{"compound": "WO3", "space_group": "P4/nmm, tetragonal", "method": "DFT-PBE", "mean atomic volume [Å^3/atom]": 14.3, "lab value": "volume 13.83 Å³/atom (diffraction)"}
{"compound": "HfSiO4", "space_group": "I41/amd, tetragonal", "method": "DFT-r2SCAN", "mean atomic volume [Å^3/atom]": 10.7, "lab value": "volume 10.73 Å³/atom (diffraction)"}
{"compound": "Hf2ZrSnO8", "space_group": "P1", "method": "MACE-MPA-0 (machine-learned potential)", "mean atomic volume [Å^3/atom]": 12.0}
{"compound": "InSbTe3", "space_group": "R3m, rhombohedral", "method": "PBE+D3(BJ)", "mean atomic volume [Å^3/atom]": 30.8}
{"compound": "BiSb3Se5S", "space_group": "Pm, monoclinic", "method": "rev-vdW-DF2", "mean atomic volume [Å^3/atom]": 27.1}
{"compound": "Ta2MoSi6", "space_group": "C222, orthorhombic", "method": "DFT-PBEsol", "mean atomic volume [Å^3/atom]": 14.0}
{"compound": "α-cristobalite SiO2", "method": "MACE-MPA-0 (machine-learned potential)", "mean atomic volume [Å^3/atom]": 15.5, "lab value": "volume 14.35 Å³/atom (diffraction)"}
{"compound": "In2TeS", "space_group": "P3m1, trigonal", "method": "PET-OMat-S+D3(BJ) (machine-learned potential)", "mean atomic volume [Å^3/atom]": 30.5}
{"compound": "PbSiC2", "space_group": "R3m, rhombohedral", "method": "PET-MAD-S 1.6 (machine-learned potential)", "mean atomic volume [Å^3/atom]": 14.2}
{"compound": "CdZrNi2In", "space_group": "Cmmm", "method": "DFT-PBEsol", "mean atomic volume [Å^3/atom]": 16.6}
{"compound": "AgCuIn4", "space_group": "I422", "method": "DFT-PBEsol", "mean atomic volume [Å^3/atom]": 20.3}
{"compound": "TaNbP2", "space_group": "Pc, monoclinic", "method": "PET-MAD-S 1.6 (machine-learned potential)", "mean atomic volume [Å^3/atom]": 15.9}
{"compound": "ZrTiCoSi2", "space_group": "I-4m2", "method": "PET-OMat-S (machine-learned potential)", "mean atomic volume [Å^3/atom]": 15.3}
{"compound": "BaPb3Ti4O12", "space_group": "I4mm, tetragonal", "method": "DFT-PBE", "mean atomic volume [Å^3/atom]": 14.2}
{"compound": "In6As5P", "space_group": "Cm, monoclinic", "method": "DFT-PBE", "mean atomic volume [Å^3/atom]": 29.1}
{"compound": "Ba2ZrSnO6", "space_group": "P4/mmm", "method": "SevenNet-0 (machine-learned potential)", "mean atomic volume [Å^3/atom]": 15.1}